Computed values

Compound & Space group & Case & lab value & Method & Remark & Result \\
\hline
LaAlN2 & P3121 & - & - & HSE06 hybrid DFT & - & theoretical electronic band gap 3.6 eV \\
NaNiAl$_{4}$As$_{2}$ & #166 & spin-orbit: if heavy & - & r2SCAN meta-GGA & - & ρ(300 K) for 8 nm × 8 nm wire (r2SCAN, SOC-corrected where applicable) 31.0 μΩ-cm \\
HfZrO4 & I-4m2 & - & - & r2SCAN meta-GGA & - & B$_{0}$ 190 GPa \\
ScSiSe$_{3}$ & #162 & (0001) facet & - & r2SCAN+rVV10 & - & ionization energy 6.4 eV \\
(NO)(PF6) & P213 & - & - & HSE06 hybrid DFT & - & theoretical electronic band gap 4.7 eV \\
Ag3Ge5P6 & I-43m & (100) surface & - & r2SCAN+rVV10 & - & work function Φ 4.8 eV \\
CdP2 & Pna21 & (011) surface & - & r2SCAN meta-GGA & may be polar & surface energy per unit area 0.7 J m⁻² \\
CuHg$_{2}$GaTe$_{4}$ & #121 & temperature: 300 & - & Boltzmann equation in PET-MAD, on a structure that the potential relaxed and DFT didn't & - & off-diagonal share of the lattice thermal conductivity at 300 K in an MLIP-based BTE calculation 5.47 %; four-phonon scattering rate normalized to the total rate for heat-carrying phonons at 300 K (BTE with MLP force constants) 28.9 %; thermal-conductivity-weighted median phonon mean free path at 300 K from the BTE with a machine-learning interatomic potential 26.3 nm; lattice thermal conductivity κ$_{a}$ at 300 K (Boltzmann transport, ML potential) 1.62 W/m-K; b-axis lattice thermal conductivity at 300 K (machine-learned interatomic potential, phonon BTE) 1.62 W/m-K; c-axis phonon thermal conductivity κ$_{ph}$ at T = 300 K (Boltzmann transport equation, MLFF) 1.05 W/m-K \\
Sc$_{5}$Zr$_{2}$AlC$_{6}$O$_{2}$ & #139 & - & - & r2SCAN meta-GGA & - & B$_{0}$ 189 GPa \\
RhBe2 & I4/mmm & - & - & r2SCAN meta-GGA & - & G 113 GPa; modulus of elasticity 282 GPa \\
DyS$_{2}$ & #14 & - & - & r2SCAN+rVV10 & - & G 53 GPa; modulus of elasticity 133 GPa \\
Nb$_{3}$O$_{7}$F & #8 & - & Nb3O7F (Cmmm): band gap = 3.39 eV (powder, UV-Vis diffuse reflectance) & HSE06 hybrid DFT & - & theoretical electronic band gap 2.3 eV \\